Calculated properties

* monoclinic Pd3Cu7 in C2/m: HISS calculated bandgap energy 0.00 eV
* orthorhombic MnFeCo20Cu2 in Amm2: r2SCAN (remark: doubtful) E_f 0.04 eV per atom
* UPd2Al3 in P6/mmm: PBEsol (remark: not the ground state) a-axis lattice constant 5.314 angstrom, lattice constant c 4.186 angstrom, crystallographic density Dx 8.627 g/cm^3, average nearest-neighbor distance ⟨dNN⟩ 2.674 angstrom [measured: a = 5.369, c = 4.19 Å (295 K, neutron powder diffraction)]
* monoclinic Co4Pd3Mn2 in C2/m: PET-OMat-S (machine-learned potential) (remark: without LO-TO splitting) highest Γ-point phonon frequency 243 1/cm